AM05 predicts that Cu3V (Fm-3m) (remark: without LO-TO splitting) has a highest Γ-point phonon frequency of 266 1/cm.
r2SCAN meta-GGA gives MgNa2Se4Sn (I-4) (remark: without LO-TO splitting) a highest Γ-point phonon frequency of 296 1/cm.
GGA-PBEsol predicts that Al3Ga2N5 (I4/mmm) (P = 4 GPa) (remark: without LO-TO splitting) has a highest Γ-point phonon frequency of 777 1/cm.
r2SCAN+D3(BJ) predicts that B2S3 (Cmc21) ([100] axis strained uniaxially by +1%) (remark: without LO-TO splitting) has a highest Γ-point phonon frequency of 720 1/cm.
GGA-PBEsol gives AsGa2InN2 (Imm2) ((001) in-plane biaxial strain of +1.5%) (remark: without LO-TO splitting) a highest Γ-point phonon frequency of 512 1/cm.
GFN1-xTB (tight binding) gives PtRh7 (Fm-3m) (remark: without LO-TO splitting) a highest Γ-point phonon frequency of 192 1/cm.
r2SCAN meta-GGA predicts that hexagonal InGaO3 (P63/mmc) (-0.8% biaxial strain in the (11-20) plane) (remark: without LO-TO splitting) has a highest Γ-point phonon frequency of 689 1/cm.
r2SCAN meta-GGA predicts that Li2InAlSeS3 (P1) (-0.8% biaxial strain in the (001) plane) (remark: without LO-TO splitting) has a highest Γ-point phonon frequency of 430 1/cm.
r2SCAN meta-GGA gives SrAg6F8 (R-3) (remark: doubtful: it relaxed to a cell whose proportions differ from the given one's by over 8%; without LO-TO splitting) a highest Γ-point phonon frequency of 366 1/cm.
MACE-MPA-0 (machine-learned potential) gives Al3AuSc2 (Pmm2) (remark: without LO-TO splitting) a highest Γ-point phonon frequency of 357 1/cm.
When unstrained FeSi (cubic, P213) is measured, the highest zone-centre phonon is 466 cm⁻¹ (single crystal, 20 K, infrared reflectivity with Kramers-Kronig analysis). PET-MAD-S 1.6 (machine-learned potential) predicts that B2 FeSi ((111) in-plane biaxial strain of +2%) (remark: without LO-TO splitting) has a highest Γ-point phonon frequency of 365 1/cm.
HSE06 hybrid DFT gives RhSn (P63/mmc) (remark: without LO-TO splitting) a highest Γ-point phonon frequency of 214 1/cm.
r2SCAN meta-GGA gives Ag3Mg2Ni (R-3m) (remark: without LO-TO splitting) a highest Γ-point phonon frequency of 278 1/cm.
PET-MAD-S 1.6 (machine-learned potential) gives As2HfRu2 (I4/mmm) (remark: without LO-TO splitting) a highest Γ-point phonon frequency of 351 1/cm.
GGA-PBEsol gives HfGeO4 (C2/m) (remark: without LO-TO splitting) a highest Γ-point phonon frequency of 909 1/cm.
HSE06 hybrid DFT predicts that Mo2Si2TiZr (I4mm) (with the lattice vectors of TiZrTa2Si2) (remark: without LO-TO splitting) has a highest Γ-point phonon frequency of 358 1/cm.
rVV10 predicts that S2Se3TeTi3 (P3m1) (+5.4% [11-20]/[1-100] shear strain) (remark: without LO-TO splitting) has a highest Γ-point phonon frequency of 334 1/cm.
r2SCAN meta-GGA gives Ag2RhO2F (P-3m1) (remark: without LO-TO splitting) a highest Γ-point phonon frequency of 483 1/cm.
In experiments on unstrained As2Te3 (alpha, monoclinic, C2/m), the highest zone-centre phonon is 200 cm⁻¹ (powder, 300 K, Raman spectroscopy). rVV10 predicts that monoclinic As2Te3 ([001] axis strained uniaxially by -3%) (remark: without LO-TO splitting) has a highest Γ-point phonon frequency of 181 1/cm.
GFN1-xTB (tight binding) gives Al4As2PSb (P-42m) (remark: without LO-TO splitting) a highest Γ-point phonon frequency of 391 1/cm.
r2SCAN meta-GGA predicts that H6RbRuY (F-43m) (remark: without LO-TO splitting) has a highest Γ-point phonon frequency of 1790 1/cm.
r2SCAN+D3(BJ) gives CS14 (R-3m) (remark: without LO-TO splitting) a highest Γ-point phonon frequency of 1552 1/cm.
GGA-PBEsol predicts that Sn2Cd3SSe4 (Imm2) (on the lattice of Zn2Cd3SSe4) (remark: without LO-TO splitting) has a highest Γ-point phonon frequency of 293 1/cm.
GGA-PBEsol gives Al3PAs2 (P63mc) (-3% uniaxial strain along [1-100]) (remark: without LO-TO splitting) a highest Γ-point phonon frequency of 451 1/cm.
AM05 predicts that CrB-type BV (remark: without LO-TO splitting) has a highest Γ-point phonon frequency of 813 1/cm.
MACE-MPA-0 (machine-learned potential) predicts that orthorhombic B2Ru (remark: without LO-TO splitting) has a highest Γ-point phonon frequency of 688 1/cm.
PET-OMat-S (machine-learned potential) gives Se4Sn3Zn (Amm2) (remark: without LO-TO splitting) a highest Γ-point phonon frequency of 174 1/cm.
GGA-PBEsol gives MgWN2 (P63mc) (remark: without LO-TO splitting) a highest Γ-point phonon frequency of 848 1/cm.
r2SCAN meta-GGA gives AgCuIn2Te4 (I-4) (remark: without LO-TO splitting) a highest Γ-point phonon frequency of 170 1/cm.
MACE-MPA-0 (machine-learned potential) gives layered perovskite F4MgRb2 (ε = +3% along [100], all other strain components zero) (remark: without LO-TO splitting) a highest Γ-point phonon frequency of 410 1/cm.
GGA-PBEsol gives LaCoH6 (R-3m) (remark: without LO-TO splitting) a highest Γ-point phonon frequency of 1925 1/cm.
PET-OMAD-S (machine-learned potential) predicts that Ag2GeSe2Te (Imm2) (remark: without LO-TO splitting) has a highest Γ-point phonon frequency of 271 1/cm.